DFT results

tetragonal cadmium selenide CdSe (space group P4₂/mnm, No. 136), +1.5% biaxial strain in the (100) plane
functional: PET-OMat-S (machine-learned potential)
cell volume per atom: 32 Å^3/atom
lab value: unstrained CdSe (P63mc): volume 28.05 Å³/atom (diffraction)

monoclinic BiSb₃S₂Se₂Te₂ (space group Pm, No. 6), -2.4% uniaxial strain along [100]
functional: PET-MAD-S 1.6+D3(BJ) (machine-learned potential)
total energy per atom referenced to zero strain: 2.584 meV per atom
σ (uniaxial, tension positive): -1.175 GPa

rhombohedral potassium iron oxide KFeO₃ (space group R3̄, No. 148)
functional: PBEsol
theoretical smallest valence-to-conduction band gap at the same k-point: 0.757 eV

trigonal In₂Al₂STe₃ (space group P3m1, No. 156)
functional: HSE06+D3(BJ)
remark: doubtful: it includes the strain energy of another functional's geometry
heat of formation: -0.4 eV per atom

cubic Nb-Mo-Ni compound Nb₂MoNi (space group Fm3̄m, No. 225)
functional: PET-OMat-S (machine-learned potential)
G_VRH: 50.25 GPa
VRH Young's modulus: 138.1 GPa
c11: 224.3 GPa
c12: 162.1 GPa
c44: 69.33 GPa
νH: 0.374

tetragonal Ba-In-Au compound Ba₆InAu (space group I4/mmm, No. 139)
functional: WC
density of states within about 0.2 eV of the Fermi energy: 1.046 states/eV per atom

tetragonal neodymium iridium rhodium germanide Nd₂Ir₃RhGe₄ (space group P4̄m2, No. 115), at 5 GPa
functional: PBEsol
remark: 4f levels left out
theoretical band gap Eg: 0.0 eV

Ti2TeSe (space group P-6m2)
functional: PBEsol+DMFT
largest lasting magnetic moment of any d shell in the paramagnetic regime: 0.302 μ_B
largest unscreened (instantaneous) d-shell local moment: 1.716 μ_B
QP mass enhancement: 1.390

SrNiMnGe2 (space group I-4m2), -1.5% biaxial strain in the (110) plane
functional: WC
density of states within about 0.2 eV of the Fermi energy: 0.607 states/eV per atom
DOS spin polarization near EF: 14.99 %
largest local magnetic moment (spin contribution): 2.810 μ_B

rhombohedral thallium rhodium selenide TlRhSe₂ (space group R3̄m, No. 166), on the lattice of KRhSe2
functional: HSE06
theoretical band gap Eg: 0.0 eV

cubic Laves phase YCo₂ (space group Fd3̄m, No. 227), -1.6% biaxial strain in the (111) plane
functional: PBEsol
cell volume per atom: 14 Å^3/atom
lab value: unstrained YCo2 (Fd-3m): volume 15.65 Å³/atom (diffraction)

orthorhombic I
functional: LDA
conduction-band effective mass: 0.29 mₑ

hexagonal Hf-Mn-Co compound Hf₂MnCo₃ (space group P6₃/mmc, No. 194)
functional: HSE06
remark: not the ground state; doubtful: it includes the strain energy of another functional's geometry
heat of formation: -0.1 eV per atom

tetragonal barium lanthanum tin oxide BaLaSn₂O₆ (space group P4/mmm, No. 123)
functional: PET-OMat-S (machine-learned potential)
cell volume per atom: 15 Å^3/atom

trigonal Be₃Zn₃S₄Te₂ (space group P3m1, No. 156), +1.5% biaxial strain in the (0001) plane
functional: HSE06
theoretical smallest valence-to-conduction band gap at the same k-point: 2.345 eV
total energy per atom referenced to zero strain: 4.188 meV per atom
mean in-plane stress (negative in compression): 2.261 GPa

tetragonal magnesium manganese oxide Mg₇MnO₈ (space group P4/mmm, No. 123)
functional: mBJ
lowest photon energy hν with α ≥ 10 μm⁻¹: 6.780 eV
reflectance (589 nm): 5.908 %
RI at 589 nm: 1.642
absorption index k at 589 nm: 0.000
RI at 193 nm: 1.892
absorption index k at 193 nm: 0.042